With PBE+D3(BJ), we obtain for ordered GaTe0.5Se0.5 (space group P-6m2, #187) (-1.2% biaxial strain in the (0001) plane) an a of 3.890 Å, a c lattice constant of 16.35 Å, a mass density of 5.363 g/cm^3, a mean distance to the closest neighbouring atom of 2.504 Å, a minimum distance from Te to its nearest neighbors of 2.627 Å and a longest center-to-vertex distance in the Te coordination polyhedron of 2.627 Å.
With PBE+D3(BJ), we obtain for KSe3Cl (space group R3m, #160) a calculated minimum direct energy gap of 0.942 eV.
Calculations on cubic GaN (at 1.5 GPa) with HSEsol yield a calculated energy band gap of 2.66 eV. Measurements on GaN (cubic, F-43m) at ambient pressure find a band gap of 3.3 eV.
With rVV10, we obtain for cuprostibite (Cu2Sb) a density of states N(E) averaged over approximately E_F ± 0.4 eV of 0.338 states/eV per atom.
Calculations on ordered Hg0.5Zn0.5Te (space group P3m1, #156) with PBE0 yield a calculated energy band gap of 1.44 eV.
With r2SCAN, we obtain for InSc2N3 (space group P-3m1, #164) (-1% uniaxial strain along [0001]) an a of 3.238 Å, a c lattice constant of 7.742 Å, a mass density of 5.827 g/cm^3, a mean distance to the closest neighbouring atom of 2.256 Å, a minimum distance from Sc to its nearest neighbors of 2.240 Å and a longest center-to-vertex distance in the Sc coordination polyhedron of 2.268 Å.
Calculations on Al4In2AsPSb4 (space group P3m1, #156) (+2.25% shear strain between [1-100] and [11-20]) with PBE yield a calculated energy band gap of 0.00 eV.
Calculations on ordered Ga0.75Al0.25P (space group R3m, #160) (at 1.5 GPa) with PET-OMat-S (machine-learned potential) yield a cell volume per atom of 20.5 Å³ per atom.
With PBE, we obtain for Al4ZnMgO8 (space group F-43m, #216) (-3% uniaxial strain along [001], other dimensions held) a calculated energy band gap of 4.51 eV.
Calculations on delafossite CuInO2 (space group R-3m) (+2.25% biaxial strain in the (11-20) plane) with PBEsol yield an a of 3.347 Å, a c lattice constant of 17.65 Å, a mass density of 6.261 g/cm^3, a mean distance to the closest neighbouring atom of 1.933 Å, a minimum distance from In to its nearest neighbors of 2.189 Å and a longest center-to-vertex distance in the In coordination polyhedron of 2.229 Å. In experiments on unstrained CuInO2 (delafossite, R-3m), a = 3.292, c = 17.388 Å.
Calculations on D03 SnNi3 with r2SCAN yield a ΔE_f of -0.10 eV atom⁻¹. Experiment gives SnNi3 (P63/mmc) a formation enthalpy of -93.8 kJ/mol.
Calculations on Cs2GeBrI5 (space group I4mm, #107) with PET-OMAD-S (machine-learned potential) yield a cell volume per atom of 39.1 Å³ per atom.
With PET-OMat-S (machine-learned potential), we obtain for Li2Br3 (space group R-3c, #167) (at 6 GPa) a cell volume per atom of 19.7 Å³ per atom.
Calculations on ordered SnSe1.25S0.75 (space group Cm, #8) (+4.5% uniaxial strain along [001]) with PBE+D3(BJ) yield a longest center-to-vertex distance in the S coordination polyhedron of 2.619 Å and an average transverse strain of -0.373 %.
With r2SCAN, we obtain for Al3BN4 (space group P-43m, #215) (+3.6% biaxial strain in the (001) plane) a cell volume per atom of 9.6 Å³ per atom.
With optB88-vdW, we obtain for Al2GaBN4 (space group Cm, #8) a conduction-band effective mass of 0.38 m₀.
Calculations on an ultrathin sheet of SnTiHf2S8 (+1% uniaxial strain in its plane, at right angles to a shortest lattice vector) with PBE yield a conduction band minimum below the vacuum level of 5.67 eV.
With HSE06@PBE, we obtain for AlGa5N6 (space group P31m, #157) a calculated energy band gap of 3.34 eV.
With PBEsol, we obtain for SnGeO4 (space group Cmmm) an a of 6.450 Å, a b-axis lattice constant of 6.562 Å, a c lattice constant of 3.060 Å, a mass density of 6.547 g/cm^3, a mean distance to the closest neighbouring atom of 1.929 Å and a minimum distance from Sn to its nearest neighbors of 2.036 Å.
With PBE, we obtain for SnAgNi2 (space group Fm-3m, #225) (+2.4% biaxial strain in the (111) plane) a DOS(E_F) of 0.614 states/eV per atom, a ⟨v_F⟩ of 5.853 10⁵ m/s, a ΔE vs. the undeformed cell of 12.14 meV atom⁻¹ and an average in-plane normal stress (+ tensile, − compressive) of 5.365 GPa.
Calculations on Sc2Ge2Te5 (space group P-3m1, #164) with vdW-DF-cx (remark: doubtful: it includes the strain energy of another functional's geometry) yield a ΔE_f of -0.73 eV atom⁻¹.
Calculations on MnNd2O4 (space group Fmmm, #69) with PBEsol yield a mass density of 7.678 g/cm^3, a mean distance to the closest neighbouring atom of 2.099 Å, an a of 5.200 Å, a b-axis lattice constant of 5.313 Å, a c lattice constant of 12.76 Å and an average distance from the Mn site to its 4 nearest neighbors of 1.859 Å.
Calculations on ordered In0.5Ga1.5O3 (space group R3, #146) (+3% biaxial strain in the (0001) plane) with LDA yield a cell volume per atom of 10.5 Å³ per atom.
Calculations on WAl3 (space group I4/mmm) with SevenNet-l3i5 (machine-learned potential) yield a ΔE_f of -0.24 eV atom⁻¹.
Calculations on TaGaC2 (space group P63mc, #186) with PBE yield a bulk modulus B_0 of 156 GPa.
Calculations on SnHgS2 (space group R-3m) with LDA yield a cell volume per atom of 21.4 Å³ per atom.
Calculations on Pb3Se2Te (space group C2/c, #15) (-0.8% biaxial strain in the (100) plane) with MACE-MPA-0 (machine-learned potential) yield a ΔE vs. the undeformed cell of 0.712 meV atom⁻¹ and an average in-plane normal stress (+ tensile, − compressive) of -0.448 GPa.
Calculations on Al4GaInP6 (space group C222, #21) (-1.5% uniaxial strain along [010]) with WC yield a calculated minimum direct energy gap of 1.506 eV.
With CHGNet 0.3.0 (machine-learned potential), we obtain for Ag2PdSn (space group Pm) (-1% biaxial strain in the (100) plane) (remark: doubtful: it relaxed to a cell whose proportions differ from the given one's by over 8%) a ΔE vs. the undeformed cell of 0.818 meV atom⁻¹ and an average in-plane normal stress (+ tensile, − compressive) of -0.634 GPa.
Calculations on YGa4BN6 (space group P3m1) with PET-MAD-S 1.6 (machine-learned potential) yield a ΔE_f of -0.61 eV atom⁻¹.
Calculations on PbGe3 (space group C2/m, #12) with PBE yield a θ_D from the mean sound velocity of 215.7 K.
Calculations on SnSi4C5 (space group R3m) (+1.5% uniaxial strain along [11-20]) with PBEsol yield a conduction-band effective mass of 0.37 m₀.